{"compound": "monoclinic CoS2O7", "space_group": "C2", "system": "transition: Néel", "method": "r²SCAN linear response, Monte Carlo", "AFM transition temperature T_N from linear-response J_ij [K]": 16}
{"compound": "tetragonal zinc germanium nitride", "space_group": "I-42d", "method": "r²SCANh", "V/N [A^3/atom]": 11.2, "experiment": "ZnGeN2 (Pna21): volume = 11.40 Å³/atom (diffraction)"}
{"compound": "rhombohedral BFO", "space_group": "R3c", "method": "a study of an altermagnet's splitting in HSE06 (with r²SCAN+U's k-mesh correction)", "remark": "from a coarse k-mesh", "average altermagnetic splitting ⟨ΔE⟩ from HSE06 [eV]": 0.052}
{"compound": "PbSb2O6-type manganese antimonate", "method": "r²SCAN+U+rVV10", "ΔH_f [eV/atom]": -1.76}
{"compound": "Al2Te5", "space_group": "I4/m", "method": "DFT-HSE06", "calculated smallest valence-to-conduction band separation at the same k-point [eV]": 2.01, "calculated band gap including spin-orbit coupling [eV]": 1.59}
{"compound": "cubic Mg3NF3", "space_group": "Pm-3m", "method": "DFT-r2SCAN", "mass density [g cm⁻³]": 3.21, "decomposition energy (negative if stable) [meV atom⁻¹]": -15, "cohesive energy (E_coh) [eV/atom]": 4.61, "experiment": "density = 3.18 g/cm³ (cubic, X-ray density, powder X-ray diffraction)"}
{"compound": "CsPH2", "space_group": "Cmcm", "method": "G₀W₀@r²SCAN", "calculated smallest vertical QP gap minus fundamental QP gap (G₀W₀ without e–h interaction) [eV]": 0.30}
{"compound": "SmAu4Hg2", "space_group": "I4/mmm", "method": "DFT-r2SCAN", "ΔH_f [eV/atom]": -0.37}
{"compound": "orthorhombic Sr2La2O5", "space_group": "Cmcm", "method": "the learned potential PET-MAD, at its own relaxed structure and not DFT's", "mean atomic volume of the MLFF-optimized structure [A^3/atom]": 17.17, "E_f (MLIP energies, MLIP-relaxed geometries) [eV/atom]": -3.340, "ML-potential decomposition energy (negative if stable, all structures relaxed with the same potential) [meV atom⁻¹]": 41}
{"compound": "monoclinic La3YFe4O12", "space_group": "Pm", "method": "r²SCAN+U", "mass density [g cm⁻³]": 6.36, "decomposition energy (negative if stable) [meV atom⁻¹]": 11}
{"compound": "hexagonal LiAuC2", "space_group": "P-6m2", "method": "DD-r²SCANH with spin-orbit coupling", "lowest direct band-to-band transition energy minus band gap in DD-r2SCANH [eV]": 0.29}
{"compound": "tetragonal La2Rh2Sn", "space_group": "P4/mbm", "method": "DFT-PBE", "ΔH_f [eV/atom]": -0.78}
{"compound": "tetragonal SrHgSiS4", "space_group": "I-4", "method": "DFT-r2SCAN", "total magnetic moment per atom [μB/atom]": 0.00}
{"compound": "cubic ordered Na2Se0.75S0.25", "space_group": "Pm-3m", "method": "DFT-HSE06", "calculated smallest valence-to-conduction band separation at the same k-point [eV]": 3.10}
{"compound": "ThZn2", "space_group": "P6/mmm", "method": "DFT-r2SCAN", "mass density [g cm⁻³]": 9.37, "decomposition energy (negative if stable) [meV atom⁻¹]": 22, "cohesive energy (E_coh) [eV/atom]": 3.26, "DOS(E_F) [per eV per atom]": 1.08}
{"compound": "hexagonal Hg3AsS4Br", "space_group": "P63mc", "method": "DFT-HSE06", "calculated smallest valence-to-conduction band separation at the same k-point [eV]": 2.57}
{"compound": "hexagonal ThOsI", "space_group": "P63/mmc", "method": "r²SCAN+rVV10", "ΔH_f [eV/atom]": -0.78}
{"compound": "ThNiSi2", "space_group": "Cmcm", "method": "BEEF-vdW", "mass density [g cm⁻³]": 8.24, "DOS(E_F) [per eV per atom]": 0.41}
{"compound": "monoclinic As2SeS2", "space_group": "Cm", "method": "r²SCAN+rVV10", "layer exfoliation energy [meV/Å²]": 14.6}
{"compound": "Li17Mn7O22(SeO3)", "space_group": "Cm", "method": "r²SCAN+U", "mass density [g cm⁻³]": 3.88, "decomposition energy (negative if stable) [meV atom⁻¹]": 65}
{"compound": "1T-Li2MnO2", "method": "DFT-r2SCAN", "rigidity modulus [GPa]": 59, "Young's modulus E [GPa]": 151}
{"compound": "hexagonal LiCaP", "space_group": "P63/mmc", "method": "DFT-r2SCAN", "ΔH_f [eV/atom]": -1.17}
{"compound": "cubic TaRu3", "space_group": "Fm-3m", "method": "DFT-r2SCAN", "mass density [g cm⁻³]": 13.25, "cohesive energy (E_coh) [eV/atom]": 6.67, "DOS(E_F) [per eV per atom]": 0.69}
{"compound": "rhombohedral NaAg2AlF6", "space_group": "R-3", "method": "DFT-HSE06", "calculated band gap [eV]": 4.46}